Compound; Space group; Case; experimental value; Method; Remark; Result
tetragonal Mg2SeTe; P-4m2, no. 115; -; -; HSE06@PBE; -; theoretical band gap 2.7 eV
hexagonal caesium nickel chloride; P6_3/mmc, no. 194; -; optical gap = 3.51 eV (powder, diffuse reflectance); LAK; doubtful; theoretical widest gap near the Fermi level 2.575 eV
(100)-oriented monoclinic CsInSe3 surface; P2_1/c, no. 14; film thickness 8.0 Å; -; GGA-PBEsol; -; ionization potential 4.7 eV
GeHSn; -; freestanding sheet, chlorine replacing the outermost hydrogen; -; GGA-PBE; -; work function 6.2 eV
(100)-oriented orthorhombic hafnium(IV) silicate surface; Pmn2_1, no. 31; film thickness 6.0 Å; -; HSE06@PBE; -; ionization potential 8.4 eV
monoclinic Ga4S3Se; Cm, no. 8; -; -; PBEsol+D3(BJ); doubtful: it includes the strain energy of another functional's geometry; formation energy -0.7 eV/atom
B2 AlPd; -; neutral Pd vacancy (VPd), 32-atom cell, Al-rich growth conditions; -; GGA-PBEsol; -; formation energy 0.1 eV
TiTaW2; Cmm2; (010) surface, 9.0 Å film; -; r²SCAN; -; density of states within about 0.2 eV of the Fermi level 1.123 states/eV per atom